Q: What does PBE+D3(BJ) give for MgGeO3 (P4mm)?
A: The mean atomic volume is 11.4 Å³/atom.
When MgGeO3 (C2/c) is measured, the volume is 10.88 Å³/atom (293 K, diffraction).

Q: What does WC give for orthorhombic ordered Mg0.5Zn0.5O (Pmn2_1)?
A: The mean atomic volume is 11.8 Å³/atom.

Task: estimate the PET-OMat-S (machine-learned potential) result for trigonal Al3Ga3N4As2 (P3m1) (+1.6% equibiaxial strain in (0001)).
Answer: mean atomic volume 14.8 Å³/atom

Q: What does MACE-MPA-0 (machine-learned potential) give for cubic AuLiGa2 (Fm-3m)?
A: The mean atomic volume is 16.5 Å³/atom.

Task: estimate the MACE-MPA-0 (machine-learned potential) result for Hf3Zr5N8 (P-6m2) (P-6m2 order with 12% unlike pairs).
Answer: mean atomic volume 12.0 Å³/atom

Q: What does PBEsol give for HfZr2WC4 (Cm) (+1% uniaxial strain along [001])?
A: The mean atomic volume is 11.9 Å³/atom.

Q: What does PBEsol give for monoclinic SnGe2SiO8 (C2) (-1.5% equibiaxial strain in (100))?
A: The mean atomic volume is 14.9 Å³/atom.

Task: estimate the PBEsol result for L12 TiPt3 (Pm-3m).
Answer: mean atomic volume 14.8 Å³/atom
In the lab, TiPt3 (Pm-3m) shows a volume of 14.80 Å³/atom (diffraction).